formula  symmetry  case  functional  computed min. direct gap [eV]  experiment
hafnium oxysulfide  P2₁3  (001) slab, t_film = 11.3 Å  PBE0@PBE  4.029  -
WSSe  P3̄m1  2D slab, 4 ML  PBE+D3(BJ)  1.739  WSSe (alloy, P63/mmc): optical gap = 1.77 eV (1 layer, micro-photoluminescence peak)